First-principles data

BEEF-vdW gives α-Na2B4O7 (space group P-1) a formation energy of -2.35 eV per atom. In experiments on it, the formation enthalpy is -777.7 kcal/mol (298 K, crystalline).
BLYP gives hexagonal Laves phase zirconium dialuminide a formation energy of -0.51 eV per atom. When it is measured, the formation enthalpy is -168.9 kJ/mol (C14 Laves, MgZn2 type (hP12), 298 K, solution calorimetry in liquid Al).
SCAN predicts that rock-salt CaO (space group Fm-3m) has a formation energy of -3.25 eV per atom. Experimentally, it has a formation enthalpy of -152 kcal/mol, or -3.3 eV/atom (heat of oxidation per mole of metal).
LDA gives CaIrO<sub>3</sub> (calcium iridate) (space group Cmcm) a formation energy of -2.06 eV per atom.
r2SCANh gives SrSeO4 (space group P21/c) a formation energy of -1.86 eV per atom. Experiment gives it a formation enthalpy of -1143 kJ/mol (298 K).
HSE06 predicts that NaCl-type silver(I) fluoride has a formation energy of -1.06 eV per atom. Experimentally, it has a formation enthalpy of -48.5 kcal/mol (NaCl type, 298 K).
HSE06 gives MoF<sub>5</sub> (molybdenum pentafluoride) (space group C2/m) (remark: it relaxed far from the starting structure) a formation energy of -2.58 eV per atom. In experiments on it, the formation enthalpy is -1385 kJ/mol.
r2SCAN+D3 predicts that livingstonite (HgSb<sub>4</sub>S<sub>8</sub>) has a formation energy of -0.29 eV per atom.
r2SCAN0 gives Heusler Ni<sub>2</sub>MnSn a formation energy of -0.23 eV per atom. In the lab, it shows a formation enthalpy of -118.8 kJ/mol, or -0.3078 eV/atom (298 K, direct reaction calorimetry).
vdW-DF2 predicts that Co<sub>2</sub>Al<sub>5</sub> (space group P6<sub>3</sub>/mmc) has a formation energy of -0.46 eV per atom. Measurements on it find a formation enthalpy of -70 kcal/mol (298 K).
r2SCAN gives chromium aluminum carbide MAX phase (space group P6<sub>3</sub>/mmc) a formation energy of -0.13 eV per atom.
vdW-DF-cx gives Ni<sub>3</sub>TeO<sub>6</sub> (nickel orthotellurate) (space group R3) a formation energy of -0.87 eV per atom. In experiments on it, the formation enthalpy is -1265 kJ/mol (powder, 298 K, transpiration vapour pressure).
vdW-DF3-opt2 predicts that A15 Cr<sub>3</sub>Ga has a formation energy of -0.04 eV per atom. As measured, Cr3Ga (Pm-3n) has a formation enthalpy of -47.2 kJ/mol, or -0.1223 eV/atom (powder, 298 K, direct synthesis calorimetry).
r2SCAN+D4 gives CrB-type ScSi (space group Cmcm) a formation energy of -0.89 eV per atom.
r2SCANh predicts that D023 zirconium trialuminide (space group I4/mmm) has a formation energy of -0.56 eV per atom. Measurements on ZrAl3 (I4/mmm) find a formation enthalpy of -206.4 kJ/mol (D023 tetragonal (tI16), 298 K, solution calorimetry in liquid Al).
r2SCAN0 predicts that YSi<sub>2</sub> (yttrium disilicide) (space group P6/mmm) has a formation energy of -0.50 eV per atom.